Formula	Space group	Theory	Result	lab value
Na2Mo4O13	P-1, No. 2	DFT-r2SCAN	electron density-of-states effective mass 4.9 mₑ; conduction-band effective DOS at room temperature 2.7e+20 cm^-3; energy distance from the lowest conduction band to the next 0.35 eV; hole mass 2.8 mₑ; hole DOS effective mass 5.6 mₑ; effective DOS N_v (T = 300 K) 3.3e+20 cm^-3	-
NiZr3S6	R-3	DFT-r2SCAN	first-neighbor distance r(Ni–S) 2.45 angstrom; first-neighbor distance r(Zr–S) 2.55 angstrom	-
Zr8Al	I4/mmm, No. 139	DFT-r2SCAN	reflectivity at 450 nm 53 %; reflectivity at 550 nm 57 %; reflectivity at 633 nm 59 %; reflectivity at 650 nm 61 %	-
bismuth telluride chloride	P3m1, No. 156	r2SCAN+rVV10	enthalpy of formation -0.72 eV/atom	BiTeCl (P63mc): formation enthalpy = -165 kJ/mol (give or take 0.023, at 298 K, from vapour pressures)
Na3Ag5Cl8	R-3m, No. 166	DFT-r2SCAN	electron effective mass 0.34 mₑ	-
Ba2Ta2TeO10	Pbca	r2SCAN shifted to the HSE06 gap	n(0) 1.91; ε_∞ 3.65; RI at 589 nm 1.94; long-wavelength refractive-index anisotropy 0.041; optical anisotropy Δn (589 nm) 0.043; Abbe number V_d 41	-
Ba(SeH)I	C2/m	DFT-HSE06	computed lowest direct bandgap 4.42 eV; computed band gap with SOC 4.21 eV; computed lowest direct energy gap with spin–orbit effects 4.35 eV	-
CuTaO3F	P-1, No. 2	DFT-HSE06	computed electronic band gap 4.21 eV	-
LiZn2InTe4	I-42m, No. 121	r2SCAN+rVV10	enthalpy of formation -0.63 eV/atom	-
Zr6PtSn2	P-62m	DFT-r2SCAN	ρλ along the worst axis 36.9 ×10⁻¹⁶ Ω m²	-
InCrSe3	P2_1/m, No. 11	r2SCAN+rVV10	mean atomic volume 23.1 A^3/atom	-
Cr3Pt12Al	P4/mmm	DFT-r2SCAN	first-neighbor distance r(Cr–Pt) 2.74 angstrom; first-neighbor distance r(Pt–Al) 2.74 angstrom; NN Pt–Pt separation 2.74 angstrom	-
Cr6RuSi	Pm-3	DFT-r2SCAN	net magnetization 0.00 Bohr magnetons per atom	-
ZnMnSiO4	Cmcm, No. 63	DFT-HSE06	maximum magnitude of the atomic-sphere moment μ(Mn) 4.28 μ_B	-
CuSi	Pnma, No. 62	DFT-r2SCAN	mean atomic volume 13.6 A^3/atom	-
NaAgTc2O8	P-3m1	DFT-r2SCAN	electron effective mass in the ab plane 4.9 mₑ; electron effective mass along c 9.4 mₑ	-
C8H20AlNO	P-1	r2SCAN+rVV10 shifted to the HSE06 gap	E_onset (direct absorption, α = 1/μm) 6.33 eV; computed excess of the optical onset over the energy gap 0.26 eV; E_onset (direct absorption, α = 10/μm) 7.31 eV; direct optical absorption coefficient α at λ = 589 nm 0.00 per μm; ideal solar cell efficiency for a 0.5 μm thick absorber with direct absorption only 0.0 %	-
cesium copper tribromide	C222_1, No. 20	r2SCAN+rVV10 shifted to the HSE06 gap	n(0) 2.38; ε_∞ 5.65; RI at 589 nm 3.29; long-wavelength refractive-index anisotropy 0.409; optical anisotropy Δn (589 nm) 0.377; E_onset (direct absorption, α = 1/μm) 1.83 eV	-
Sr2BiTaO6	C2/m, No. 12	r2SCAN shifted to the HSE06 gap + SOC	refractive index along the b axis at 589 nm 2.30; refractive index at 589 nm at 24° to the c axis 2.31; index of refraction at 59° to the a-axis for a wavelength of 589 nm 2.34	-
CaFeOSe	Cmc2_1, No. 36	DFT-r2SCAN	⟨q_Bader⟩(Ca) 1.54 e; ⟨q_Bader⟩(Fe) 1.14 e; ⟨q_Bader⟩(O) -1.37 e; ⟨q_Bader⟩(Se) -1.32 e	-
LiCaBiF6	P-31c	DFT-r2SCAN	⟨q_Bader⟩(Li) 0.92 e; ⟨q_Bader⟩(Ca) 1.68 e; ⟨q_Bader⟩(Bi) 2.27 e; ⟨q_Bader⟩(F) -0.81 e	-
Ba3ZnMo2O9	C2, No. 5	r2SCAN+U	T_CW 25 K	-
Na3PrNd2Te6	C2/m	r2SCAN+rVV10	ΔE(VB1–VB2) 0.00 eV	-
Ti4CoIn3	P4/mmm, No. 123	DFT-r2SCAN	titanium 3d occupation number per atom 2.9; centroid of the occupied Ti 3d PDOS (E_F = 0) -1.47 eV; cobalt 3d occupation number per atom 7.7; centroid of the occupied Co 3d PDOS (E_F = 0) -2.64 eV; indium 5s occupation number per atom 1.1; centroid of the occupied In 5s PDOS (E_F = 0) -6.31 eV	-